Computed values

1. Mo2SiGe3 (space group Pm), at 15 GPa: r²SCAN lattice constant a 6.116 Å, lattice constant b 3.342 Å, lattice constant c 8.368 Å, density 8.503 g/cm³, mean distance to the nearest neighbour 2.506 Å, shortest distance from Ge to its first shell of neighbours 2.437 Å
2. HfAl2PbO6 (space group Imm2): PBE lattice constant a 5.449 Å, lattice constant b 7.524 Å, lattice constant c 5.286 Å, density 8.209 g/cm³, mean distance to the nearest neighbour 1.980 Å, shortest distance from O to its first shell of neighbours 1.854 Å
3. Ru3C (space group Cmcm), P = 6 GPa: PBE lattice constant a 2.746 Å, lattice constant b 8.935 Å, lattice constant c 7.537 Å, density 11.32 g/cm³, mean distance to the nearest neighbour 2.089 Å, mean distance from the Ru site to its 2 nearest neighbours 2.092 Å
4. Ga3Au (space group Pm-3n), P = 10 GPa: r²SCAN lattice constant a 5.032 Å, density 10.59 g/cm³, mean distance to the nearest neighbour 2.590 Å, shortest distance from Au to its first shell of neighbours 2.813 Å, longest distance from Au to its first shell of neighbours 2.813 Å, change in volume -9.766 %
5. Nb4BPTe2 (space group P-3m1), -0.75% biaxial strain in the (0001) plane: PBE lattice constant a 3.580 Å, lattice constant c 12.97 Å, density 7.710 g/cm³, mean distance to the nearest neighbour 2.508 Å, shortest distance from P to its first shell of neighbours 2.420 Å, longest distance from P to its first shell of neighbours 2.420 Å
6. ordered Si0.5Ge0.5 (space group Cm), ε_biax = -0.8% in the (001) plane: PBE lattice constant a 20.65 Å, lattice constant b 3.940 Å, lattice constant c 6.813 Å, density 3.835 g/cm³, mean distance to the nearest neighbour 2.400 Å, shortest distance from Si to its first shell of neighbours 2.371 Å
7. ZrGe5N8 (space group R-3m): LDA lattice constant a 5.915 Å, lattice constant c 14.45 Å, density 6.446 g/cm³, mean distance to the nearest neighbour 1.931 Å
8. As2Se3, nanosheet: PBEsol lattice constant a 4.139 Å, lattice constant b 12.02 Å, mean distance to the nearest neighbour 2.401 Å, height between the outermost atoms 2.939 Å, shortest distance from Se to its first shell of neighbours 2.384 Å, longest distance from Se to its first shell of neighbours 2.467 Å
9. WPt (space group P4/mmm), -3% uniaxial strain along [110]: PBE lattice constant a 2.722 Å, lattice constant c 4.182 Å, density 20.32 g/cm³, mean distance to the nearest neighbour 2.722 Å, shortest distance from Pt to its first shell of neighbours 2.722 Å, longest distance from Pt to its first shell of neighbours 2.873 Å
10. L12 FeNi3: PBEsol lattice constant a 3.488 Å, density 9.078 g/cm³, mean distance to the nearest neighbour 2.466 Å; vs measured: a = 3.545 Å (295 K)
11. NiPt2TiSi4 (space group Pm), ε_biax = +1% in the (010) plane: PBEsol lattice constant a 5.520 Å, lattice constant b 3.429 Å, lattice constant c 6.100 Å, density 8.759 g/cm³, mean distance to the nearest neighbour 2.403 Å, shortest distance from Ni to its first shell of neighbours 2.351 Å
12. Sb3InO4Se2 (space group Amm2), P = 4 GPa: PBEsol lattice constant a 5.187 Å, lattice constant b 5.189 Å, lattice constant c 11.72 Å, density 7.390 g/cm³, mean distance to the nearest neighbour 2.328 Å, shortest distance from O to its first shell of neighbours 2.138 Å
13. Ru2LaKO6 (space group P4/mmm): PBE lattice constant a 4.005 Å, lattice constant c 7.733 Å, density 6.375 g/cm³, mean distance to the nearest neighbour 2.118 Å, shortest distance from Ru to its first shell of neighbours 1.881 Å, longest distance from Ru to its first shell of neighbours 2.022 Å
14. ordered Mg0.375Zn0.625O (space group P3m1), +2% axial strain in the [1-100] direction: PBEsol lattice constant a 3.299 Å, lattice constant c 20.53 Å, density 4.595 g/cm³, mean distance to the nearest neighbour 1.977 Å, shortest distance from Zn to its first shell of neighbours 1.979 Å, longest distance from Zn to its first shell of neighbours 1.995 Å
15. Al4CuCo (space group R-3m): PBE lattice constant a 4.052 Å, lattice constant c 19.85 Å, density 4.067 g/cm³, mean distance to the nearest neighbour 2.437 Å
16. GeSiO4 (space group Cmmm), -0.5% biaxial strain in the (100) plane: PBE lattice constant a 6.137 Å, lattice constant b 6.171 Å, lattice constant c 2.787 Å, density 5.183 g/cm³, mean distance to the nearest neighbour 1.820 Å, shortest distance from O to its first shell of neighbours 1.801 Å
17. HfZrTiN3 (space group P3m1), +2.25% biaxial strain in the (0001) plane: PBEsol lattice constant a 3.208 Å, lattice constant c 7.499 Å, density 8.937 g/cm³, mean distance to the nearest neighbour 2.212 Å, shortest distance from Ti to its first shell of neighbours 2.167 Å, longest distance from Ti to its first shell of neighbours 2.215 Å
18. Re2Hf (space group P6_3/mmc): PBEsol lattice constant a 5.224 Å, lattice constant c 8.562 Å, density 18.09 g/cm³, mean distance to the nearest neighbour 2.721 Å, shortest distance from Re to its first shell of neighbours 2.533 Å, longest distance from Re to its first shell of neighbours 2.691 Å; vs measured: a = 5.239, c = 8.584 Å
19. ZnCd2S2Se (space group P3m1), ε_biax = +1.5% in the (0001) plane: PBEsol lattice constant a 4.114 Å, lattice constant c 19.98 Å, density 4.915 g/cm³, mean distance to the nearest neighbour 2.483 Å, shortest distance from S to its first shell of neighbours 2.451 Å, longest distance from S to its first shell of neighbours 2.532 Å
20. Nb2CO (space group R-3m): PBE lattice constant a 3.182 Å, lattice constant c 15.83 Å, density 7.672 g/cm³, mean distance to the nearest neighbour 2.209 Å
21. NbScC2 (space group R-3m), ε_biax = +1% in the (0001) plane: PBEsol lattice constant a 3.207 Å, lattice constant c 15.68 Å, density 5.772 g/cm³, mean distance to the nearest neighbour 2.246 Å, shortest distance from C to its first shell of neighbours 2.225 Å, longest distance from C to its first shell of neighbours 2.309 Å
22. B2AsSb (space group R3m), -2% axial strain in the [0001] direction: PBEsol lattice constant a 3.547 Å, lattice constant c 17.01 Å, density 5.868 g/cm³, mean distance to the nearest neighbour 2.099 Å, shortest distance from Sb to its first shell of neighbours 2.190 Å, longest distance from Sb to its first shell of neighbours 2.232 Å
23. WMnScO6 (space group C2/c): PBE+U lattice constant a 5.256 Å, lattice constant b 8.714 Å, lattice constant c 9.246 Å, β of the conventional cell 91.60 °
24. ZnNiLa2S6 (space group R-3), P = 1 GPa: PBE lattice constant a 6.896 Å, lattice constant c 14.39 Å, density 4.995 g/cm³, mean distance to the nearest neighbour 2.439 Å, shortest distance from La to its first shell of neighbours 2.866 Å, longest distance from La to its first shell of neighbours 3.627 Å
25. HfSiC2 (space group R3m), ε_biax = -3% in the (0001) plane: PBEsol lattice constant a 3.184 Å, lattice constant c 67.63 Å, density 7.740 g/cm³, mean distance to the nearest neighbour 1.956 Å, shortest distance from Hf to its first shell of neighbours 2.058 Å, longest distance from Hf to its first shell of neighbours 2.223 Å
26. Hg3CuS4 (space group Pmm2), ε_biax = -1% in the (010) plane: PBEsol lattice constant a 3.938 Å, lattice constant b 8.159 Å, lattice constant c 5.636 Å, density 7.278 g/cm³, mean distance to the nearest neighbour 2.385 Å, shortest distance from S to its first shell of neighbours 2.255 Å
27. Na2HCl (space group R-3m): PBEsol lattice constant a 3.722 Å, lattice constant c 18.30 Å, density 1.870 g/cm³, mean distance to the nearest neighbour 2.589 Å, shortest distance from H to its first shell of neighbours 2.538 Å, longest distance from H to its first shell of neighbours 2.538 Å
28. BiInNi2 (space group P4mm), P = 16 GPa: PBEsol lattice constant a 3.439 Å, lattice constant c 5.220 Å, density 11.87 g/cm³, mean distance to the nearest neighbour 2.464 Å, shortest distance from Bi to its first shell of neighbours 2.498 Å, longest distance from Bi to its first shell of neighbours 2.722 Å
29. cubic TiPbO3 (space group Pm-3m), P = 8 GPa: PBE lattice constant a 3.912 Å, density 8.408 g/cm³, mean distance to the nearest neighbour 2.118 Å, shortest distance from O to its first shell of neighbours 1.956 Å, longest distance from O to its first shell of neighbours 1.956 Å, change in volume -4.139 %; vs measured: TiPbO3 (cubic, Pm-3m) at ambient pressure: a = 3.97 Å; TiPbO3 (tetragonal, P4mm) at ambient pressure: density = 7.95 g/cm³ (single crystal, 293 K)
30. Cr2FeKO8 (space group C2/m): PBE lattice constant a 8.945 Å, lattice constant b 5.529 Å, lattice constant c 7.835 Å, density 2.806 g/cm³, mean distance to the nearest neighbour 1.782 Å, β of the conventional cell 93.03 °
31. Pb2BiTaO6 (space group R-3), -2% uniaxial strain along [11-20]: PBE lattice constant a 6.168 Å, lattice constant c 14.29 Å, density 9.675 g/cm³, mean distance to the nearest neighbour 2.151 Å, shortest distance from O to its first shell of neighbours 2.006 Å, longest distance from O to its first shell of neighbours 2.022 Å
32. ScLa3 (space group Imm2), +1.2% axial strain in the [010] direction: r²SCAN lattice constant a 3.716 Å, lattice constant b 11.90 Å, lattice constant c 6.251 Å, density 5.546 g/cm³, mean distance to the nearest neighbour 3.498 Å, shortest distance from Sc to its first shell of neighbours 3.477 Å